Simulation summary

KHgBiBr3Cl3 [P1] by r²SCAN => mean atomic volume 34.7 Å³ per atom
Ti3AlB [Pm-3m] by GGA-PBEsol => mean atomic volume 15.1 Å³ per atom
Na3UO4 [I4/mmm] by HSE => mean atomic volume 13.4 Å³ per atom
Nb2PtAu [Cmmm] by MACE-MPA-0 (machine-learned potential) => mean atomic volume 17.0 Å³ per atom
CaAg2Ge2 [Fmmm] by GGA-PBEsol => mean atomic volume 19.8 Å³ per atom; vs experimental value: CaAg2Ge2 (I4/mmm): volume 20.49 Å³/atom (diffraction)
Mo8Pd [I4/mmm] by MACE-MPA-0 (machine-learned potential) => mean atomic volume 15.7 Å³ per atom
K2HgSiS3Se [Cm] by WC => mean atomic volume 26.1 Å³ per atom
Al5P2As2Sb [Imm2], at p = 2 GPa by PET-OMAD-S (machine-learned potential) => mean atomic volume 22.4 Å³ per atom
Co2Si [P6_3/mmc] by GGA-PBEsol => mean atomic volume 10.3 Å³ per atom; vs experimental value: Co2Si (Pnma): volume 10.89 Å³/atom (diffraction)
CsRbGa2O4 [I-4] by r²SCAN => mean atomic volume 17.1 Å³ per atom
MgBe5S2Te4 [P3m1], +3% uniaxial strain along [0001] by TPSSh => mean atomic volume 21.8 Å³ per atom
BaMg [P4/mmm] by MS1 => mean atomic volume 41.7 Å³ per atom
La2FeZnO6 [R-3] by HSE => mean atomic volume 11.6 Å³ per atom
MoP [I4_1md] by BEEF-vdW => mean atomic volume 14.6 Å³ per atom; vs experimental value: MoP (P-6m2): volume 14.35 Å³/atom (diffraction)
AgTlO2 [C2/m] by r²SCAN => mean atomic volume 16.3 Å³ per atom
YZrIr2Al [I-4m2] by r²SCAN => mean atomic volume 19.9 Å³ per atom